Sc4Nb4SnGe3 in I4mm | PET-OMAD-S (machine-learned potential) | ω_max(Γ) of the simulation cell: 256.2 cm-1
BaSr2Ca3 in P4/mmm | DFT (PBEsol) | calculated energy band gap: 0.00 eV
Mg2LuAg in F-43m | MS2 | density of states N(E) averaged over approximately E_F ± 0.2 eV: 0.588 states/eV per atom | Fermi velocity averaged over the Fermi surface: 4.984 10⁵ m/s
LaYTe2F2 in P2/m | PET-MAD-S 1.6 (machine-learned potential) | elastic Debye temperature θ_D: 222.2 K
LaFeF6 in Fm-3m, +1.6% biaxial strain in the (110) plane | SCAN | magnetic moment per atom: 0.62 μB/atom
Zn4Sb2IBr in I-4 | PET-OMAD-S (machine-learned potential) | c44: 17.67 GPa | polycrystalline Poisson's ratio ν (Hill average): 0.319 | isotropic aggregate V_P: 3.193 km/s | transverse elastic wave velocity in the polycrystal: 1.646 km/s | elastic Debye temperature θ_D: 179.1 K
NaLiPbGeS4 in I-4 | r2SCAN+rVV10+SOC | calculated energy band gap: 1.72 eV
Hf3AlN2 in Immm | HISS+SOC | calculated energy band gap: 0.00 eV
Na2ScSbTe4 in P2/m | PET-OMat-S (machine-learned potential) | volume per atom: 31.0 Å³ per atom
IrCuAl6 in P4/mmm | PET-MAD-S 1.6 (machine-learned potential) | lowest q = 0 optical phonon frequency ν_opt (minus sign if imaginary): 81.88 cm-1
Y2Sc2As3S in Cmmm | HISS | density of states N(E) averaged over approximately E_F ± 0.4 eV: 0.210 states/eV per atom | ω_max(Γ) of the simulation cell: 315.7 cm-1 | alloy formation enthalpy from the Cmmm parent compounds Sc4As3S and Y4As3S: 60.17 meV atom⁻¹
Ta10AgAu in C2/m | DFT (r2SCAN) | average bond length from Au to its 14 closest atoms: 3.041 Å | average bond length from Ag to its 14 closest atoms: 3.039 Å
ZnMoN2 in P63/mmc, +1.5% biaxial strain in the (10-10) plane, other dimensions held | DFT (PBEsol) | lowest q = 0 optical phonon frequency ν_opt (minus sign if imaginary): 46.14 cm-1
VIr in Pmma | vdW-DF3-opt1 | calculated energy band gap: 0.00 eV
Na2CuSbS4 in I-42m | DFT (PBEsol) | calculated energy band gap: 0.56 eV
lithium orthoniobate (Li3NbO4) in I4/mmm | vdW-DF2 | volume per atom: 9.7 Å³ per atom [expt.: Li3NbO4 (C2/m): volume 9.39 Å³/atom (20 K, diffraction)]
barium aluminum tantalate (Ba2AlTaO6) in Fm-3m, at 8 GPa | DFT (PBEsol) (remark: without LO-TO splitting) | highest-frequency Γ mode without LO–TO splitting: 828 cm-1
Ga6P3SbAs2 in Cm | PET-MAD-S 1.6 (machine-learned potential) | Voigt–Reuss–Hill shear modulus: 43.18 GPa | Young's modulus E in the Hill approximation: 106.8 GPa | ω_max(Γ) of the simulation cell: 362.6 cm-1 | alloy formation enthalpy from the Cm parent compounds Ga2PAs and Ga2PSb: 9.594 meV atom⁻¹ | polycrystalline Poisson's ratio ν (Hill average): 0.236 | empirical Vickers hardness estimate: 6.520 GPa
Bi2InTe3SeCl in Cm | DFT (PBEsol) (remark: doubtful: the cell and its end members may not have kept one structure) | alloy formation enthalpy from the C2/m parent compounds Bi2InSe4Cl and Bi2InTe4Cl: 2.424 meV atom⁻¹
In6Bi3Te2Se in C2/m | GAM | calculated energy band gap: 0.00 eV
Sn2C3Si3 in Cmm2 | hybrid DFT (HSE06) | calculated energy band gap: 0.00 eV
MgPb2Sn2S5 in Imm2 | DFT (PBEsol) | E_form: -0.67 eV/atom
Al6C3Te2S in C2 | DFT-LDA | density of states N(E) averaged over approximately E_F ± 0.4 eV: 0.213 states/eV per atom
TiWTaC3 in Imm2 | hybrid DFT (HSE06) | density of states N(E) averaged over approximately E_F ± 0.2 eV: 0.279 states/eV per atom